DFT results

Task: estimate the DFT (r2SCAN) result for Li2TiO2 (P31m).
Answer: calculated least direct gap 0.50 eV

Q: What does hybrid DFT (HSE06) give for InBr3 (P-3)?
A: The calculated least direct gap is 2.51 eV.

Q: What does hybrid DFT (HSE06) give for MnSnN2 (manganese tin nitride) (Pna2_1, No. 33)?
A: The calculated least direct gap is 1.43 eV, the density is 5.93 g/cm³ and the energy above competing phases is 64 meV/atom.

Task: estimate the r2SCAN+rVV10 result for BeAl2SiN4 (I-4, No. 82).
Answer: calculated least direct gap 3.99 eV

Task: estimate the hybrid DFT (HSE06) result for Be6GeO8 (P-42m).
Answer: calculated least direct gap 6.87 eV and calculated band gap with spin-orbit coupling 6.87 eV

Task: estimate the hybrid DFT (HSE06) result for Mg2Zn2N2IBr (Pbca).
Answer: calculated least direct gap 3.50 eV

Q: What does hybrid DFT (HSE06) give for SiS2 (P42/nmc)?
A: The calculated least direct gap is 2.96 eV.

Task: estimate the hybrid DFT (HSE06) result for α-beryllium chloride.
Answer: calculated least direct gap 8.06 eV

Q: What does hybrid DFT (HSE06) give for DyHfN2I (P3m1) (remark: 4f levels left out)?
A: The calculated least direct gap is 3.09 eV.

Q: What does hybrid DFT (HSE06) give for lithium metaborate (P2_1/c, No. 14)?
A: The calculated least direct gap is 7.46 eV.
When it is measured, the optical gap is 7.56 eV (vacuum-UV transmission cutoff).

Q: What does hybrid DFT (HSE06) give for CdSb2 (cadmium antimonide) (P2_1/c, No. 14)?
A: The calculated least direct gap is 0.69 eV.

Q: What does hybrid DFT (HSE06) give for ZnGaAsS (R3m)?
A: The calculated least direct gap is 1.85 eV and the density is 4.66 g/cm³.

Task: estimate the hybrid DFT (HSE06) result for NaAgSb2 (sodium silver antimonide) (C222_1, No. 20).
Answer: calculated least direct gap 1.00 eV, density 5.55 g/cm³ and energy above competing phases -16 meV/atom

Task: estimate the hybrid DFT (HSE06) result for Si3As4 (C2/m, No. 12).
Answer: calculated least direct gap 1.51 eV

Q: What does hybrid DFT (HSE06) give for (NO)(B2F7) (P1)?
A: The calculated least direct gap is 4.89 eV.

Task: estimate the r2SCAN+U result for Fe2TaO5 (iron tantalum oxide) (P-1, No. 2).
Answer: calculated least direct gap 1.33 eV